DFT results

r2SCAN+rVV10 gives a sheet of 1T-HfS2 (P-3m1) (1 layer) an energy of cleavage of 0.28 J m⁻².

MACE-MPA-0 (machine-learned potential) gives a neutral missing tin atom (V(Sn)) (site 1 of 2) in monoclinic ordered Sn0.25Ge0.375Si0.375 (Pm) (32-atom supercell, elemental reference states) an energy of formation of 1.44 eV.

GGA-PBE predicts that a lead dopant on an aluminum site (Pb(Al)) in triclinic ordered Ga0.75Al0.25P0.5As0.5 (P1) (site fraction 1/4) has a substitution energy E_sub of 2.34 eV.

GGA-PBEsol gives a bromine dopant on a selenium site (Br(Se)) in rhombohedral GeSb2Se2Te2 (R-3m) (site fraction 1/8) a unit cell dimension a of 4.088 angstrom, a lattice constant c of 38.79 angstrom, a mean dopant-site bond length (CN = 6) of 3.140 angstrom and a per-atom volume change ΔV/V0 of 1.661 %.

As measured, FeCl2 (R-3m) has an ordered moment of 4.4 μB (hexagonal, for Fe, neutron diffraction). DFT-LDA gives FeCl2 (R-3m) a near-Fermi-level density of states (DOS, window half-width ≈ 0.2 eV) of 0.826 states/eV per atom, a Fermi velocity averaged over the Fermi surface of 1.394 10⁵ m/s, a spin polarization ratio near the Fermi energy of -100 % and a highest spin moment of any atom of 3.388 Bohr magnetons.

DFT-LDA gives Au substituting for Cu (next to 6 Al and 4 Co) in CoCuAl2 (Cmmm) (1 in 9) a substitution energy E_sub of 0.12 eV.

PET-OMat-S (machine-learned potential) predicts that a neutral niobium-on-aluminum antisite defect (Nb(Al)) (site 2 of 2) in orthorhombic ordered AlTa0.25Nb0.75O4 (Immm) (24-atom supercell, elemental reference states) has an energy of formation of 1.49 eV.

PBE+D3(BJ) predicts that beta-Ge3N4 (0001) (film thickness 6.2 Å) (remark: doubtful: it includes the strain energy of another functional's geometry) has an E_surf of 2.13 J m⁻².

GGA-PBEsol gives a nitrogen dopant on an oxygen site (N(O)) (site 4 of 4) in monoclinic Na2HPO4 (P2_1) (site fraction 1/16) a substitution energy E_sub of 5.34 eV.

As measured, MnCo2Ge (Fm-3m) has an ordered moment of 3.25 μB (for Mn, XMCD). GGA-PBE predicts that L21 MnCo2Ge has a near-Fermi-level density of states (DOS, window half-width ≈ 0.4 eV) of 0.387 states/eV per atom and a highest spin moment of any atom of 3.055 Bohr magnetons.

LAK predicts that rhombohedral ScIn2AlO6 (R3) has a conduction-band effective mass of 0.35 m_0.

vdW-DF-cx gives monoclinic ordered GeS0.5Se0.5 (P2_1/m) a cell volume per atom of 22.4 Å³/atom.